First-principles data

SOGGA predicts that a neutral Cl vacancy defect in orthorhombic CsClF2 (Pnnm, No. 58) (32 atoms/cell) has a theoretical largest gap near EF of 3.664 eV and a theoretical highest occupied to lowest unoccupied eigenvalue gap of 0.000 eV.

PBE0 gives Sb substituting for S (site 1 of 3) in Zn2SSe (Pm) (1 in 6) (remark: doubtful) a theoretical largest gap near EF of 1.043 eV, a total spin magnetic moment of the cell of 0.500 μ_B and a largest on-site spin moment of 0.213 μ_B.

evGW0@r2SCAN predicts that a neutral Se vacancy (site 2 of 3) in Zn4SSe3 (Cm) (32-atom cell) has a theoretical largest gap near EF of 3.177 eV and a theoretical highest occupied to lowest unoccupied eigenvalue gap of 3.177 eV.

HSEsol gives a neutral Ba vacancy in BaPb2I6 (R-3m) (36-atom cell) a theoretical largest gap near EF of 2.437 eV, a theoretical highest occupied to lowest unoccupied eigenvalue gap of 0.000 eV, a total spin magnetic moment of the cell of 2 μ_B and a largest on-site spin moment of 0.272 μ_B.

HSE06 predicts that MgGa2Se2Te2 (C2) has a theoretical largest gap near EF of 2.372 eV and a theoretical highest occupied to lowest unoccupied eigenvalue gap of 2.372 eV.

PBE0@PBE predicts that a neutral Sn vacancy defect (next to 4 S) in tetragonal ZrSnSe2S2 (P-4, No. 81) (24 atoms/cell) has a theoretical largest gap near EF of 2.296 eV and a theoretical highest occupied to lowest unoccupied eigenvalue gap of 2.296 eV.

HSE06 predicts that triclinic RbSnCl2I (P-1, No. 2) has a theoretical largest gap near EF of 2.681 eV and a theoretical highest occupied to lowest unoccupied eigenvalue gap of 2.681 eV.

HSE06 predicts that rhombohedral MgZn6S7 (R3m, No. 160) has a theoretical largest gap near EF of 3.458 eV and a theoretical highest occupied to lowest unoccupied eigenvalue gap of 3.458 eV.

DD-RSH-CAM predicts that β-GaS (P6_3/mmc, No. 194) has a theoretical largest gap near EF of 2.721 eV and a theoretical highest occupied to lowest unoccupied eigenvalue gap of 2.721 eV. Experimentally, GaS (P63/mmc) has a band gap of 2.5 eV.

HSE06 gives cubic inverse perovskite Ca3GeO a theoretical largest gap near EF of 0.545 eV and a theoretical highest occupied to lowest unoccupied eigenvalue gap of 0.545 eV. In experiments on Ca3GeO (Imma), the band gap is 0.8 eV (powder, diffuse reflectance).

r²SCAN predicts that Rb2NaScBr6 (I4/m) has a theoretical largest gap near EF of 3.636 eV and a theoretical highest occupied to lowest unoccupied eigenvalue gap of 3.636 eV.

LDA gives monoclinic H2FePO5 (C2/c, No. 15) (remark: not the ground state; doubtful) a theoretical largest gap near EF of 0.443 eV.

vdW-DF2 predicts that tetragonal CsKCl2F2 (I4mm, No. 107) has a theoretical largest gap near EF of 2.243 eV and a theoretical highest occupied to lowest unoccupied eigenvalue gap of 2.243 eV.

DD-PBE0 predicts that a neutral Te vacancy defect in triclinic TeBr4 (P-1, No. 2) (30 atoms/cell) has a theoretical largest gap near EF of 2.660 eV and a theoretical highest occupied to lowest unoccupied eigenvalue gap of 2.660 eV.

HSE06 gives a neutral Au vacancy defect (next to 6 Au and 8 Rb) in tetragonal FrRb2Au3 (P4/mmm, No. 123) (24 atoms/cell) a theoretical largest gap near EF of 0.976 eV and a theoretical highest occupied to lowest unoccupied eigenvalue gap of 0.000 eV.

rVV10 gives Li substituting for As in beta-As2Te3 (R-3m) (1 in 14) a theoretical largest gap near EF of 0.319 eV and a theoretical highest occupied to lowest unoccupied eigenvalue gap of 0.000 eV. In the lab, undoped As2Te3 (amorphous) shows an optical gap of 0.83 eV (300 K, liquid quenched).